PET-OMat-S+D3(BJ) (machine-learned potential) gives C$_2$H$_7$N$_3$O$_2$ (space group #2) (at 1 GPa) an atomic volume of 7.6 Å3/atom. As measured, C2H7N3O2 (P-1) at ambient pressure has a volume of 7.98 Å³/atom (293 K, diffraction).
DFT (PBEsol) gives TaMnCu$_6$ (space group #123) a formation enthalpy of 0.20 eV/atom.
rev-vdW-DF2 gives PtMoTe$_4$ (space group #12) a mean density of states in a window of roughly ±0.2 eV centred on E$_F$ of 0.499 states/eV per atom.
hybrid DFT (HSE06) predicts that Ca$_3$GeO$_5$ (space group #215) has a calculated lowest direct bandgap of 4.154 eV and an orientationally averaged effective hole mass (harmonic average) of 2.089 m_0.
r2SCAN+D3(BJ) predicts that HfZr$_3$STe$_7$ (space group #156) ((0001) biaxial strain, ε = -0.8%) has an ε$_{zz}$ (z normal to the (0001) plane) of 0.408 %.
rVV10 predicts that C$_5$H$_5$Br$_2$N (space group #29) (at 3 GPa) has an atomic volume of 11.4 Å3/atom. As measured, C5H5Br2N (Pca21) at ambient pressure has a volume of 13.58 Å³/atom (297 K, diffraction).
DFT (PBEsol) predicts that YZnAsO (space group P4/nmm) has an electron effective mass of 0.30 m_0.
r2SCANh gives Cs₂USe₄ (space group I4/mmm, no. 139) an atomic volume of 37.7 Å3/atom.